Crystal  Space group  System  experiment  Functional  Remark  Atomic volume [Å³ per atom]
Hf₂CB  P4/nmm  -  -  DFT (LDA)  -  13
Ba2CaSe3  P-3m1  -  -  N12  -  32
Ta₃In  P4/mmm  under uniaxial strain of +1.6% in the [001] direction  -  DFT-PBEsol  -  18
LiSePS  Pm  -  -  DFT-PBEsol  -  18
ZrNi₂Cu  I-4m2  -  -  r2SCAN+rVV10  -  13
NbCoNiSi2  F222  -  -  DFT-r2SCAN  doubtful  13
calcium stannate  R-3  under uniaxial strain of -1% in the [11-20] direction  unstrained CaSnO3 (R-3): volume 13.29 Å³/atom (diffraction)  CAM-B3LYP  -  13
AuZnGe  F-43m  -  -  rev-vdW-DF2  -  19
In₅GaAsPSb₄  Cm  under uniaxial strain of -0.5% in the [100] direction  -  DFT (LDA)  -  30
CuGaTeS  Cc  -  -  DFT-r2SCAN  -  23
Cu₂ZnGeTe₄  I-42m  under uniaxial strain of -1.5% in the [100] direction  -  PET-MAD-S 1.6 (machine-learned potential)  -  27
SnGe₄C  I-4m2  under 3 GPa  -  DFT (LDA)  -  19